cubic perovskite KMnF3 / PBEsol / length of lattice vector a 4.163 Å; vs experimental value: a = 4.182 Å (cubic perovskite, X-ray diffraction)
monazite EuPO4 / PBEsol / length of lattice vector a 6.340 Å / length of lattice vector b 6.896 Å / unit-cell edge length c 8.024 Å / crystallographic angle β 126.05 °; vs experimental value: b = 6.864 Å (powder X-ray diffraction, on the paper's own axes)
Mn3B4 (#71) / AM05 / length of lattice vector a 2.930 Å / length of lattice vector b 2.917 Å / unit-cell edge length c 12.556 Å; vs experimental value: a = 2.96, b = 3.032, c = 12.86 Å (diffraction, on the paper's own axes)
Cs3Sb2Br9 (#164) / PBE0 / length of lattice vector a 8.110 Å / unit-cell edge length c 9.859 Å; vs experimental value: a = 7.902, c = 9.712 Å (layered vacancy-ordered perovskite, 300 K, powder XRD)
xenotime YbPO4 / HSEsol / length of lattice vector a 6.790 Å / unit-cell edge length c 5.925 Å; vs experimental value: a = 6.816, c = 5.966 Å (tetragonal)
Pb3BiV3O12 (#9) / rVV10 / length of lattice vector a 10.862 Å / length of lattice vector b 15.354 Å / unit-cell edge length c 9.404 Å / crystallographic angle β 125.29 °
2H-MoSe2 (#194) / RPBE (remark: it relaxed far from the starting structure) / length of lattice vector a 3.349 Å / unit-cell edge length c 17.489 Å; vs experimental value: a = 3.288 Å (2H)
Na2In2SiS6 (Cc) / MS2 / length of lattice vector a 12.002 Å / length of lattice vector b 7.896 Å / unit-cell edge length c 12.295 Å / crystallographic angle β 108.09 °
alpha-Ta5Si3 / SCAN / length of lattice vector a 6.501 Å / unit-cell edge length c 11.782 Å; vs experimental value: a = 6.516, c = 11.873 Å (α, Cr5B3 type)
dolomite (CaMg(CO3)2) / revPBE / length of lattice vector a 4.895 Å / unit-cell edge length c 16.525 Å; vs experimental value: a = 4.84, c = 15.95 Å (dolomite)
Y5Sn3 (P63/mcm) / rev-vdW-DF2 / length of lattice vector a 8.910 Å / unit-cell edge length c 6.526 Å; vs experimental value: a = 8.902, c = 6.536 Å (hexagonal, hP16)
cubic double perovskite Ba2YbTaO6 / r²SCAN+rVV10 / length of lattice vector a 8.372 Å; vs experimental value: a = 8.39 Å (diffraction)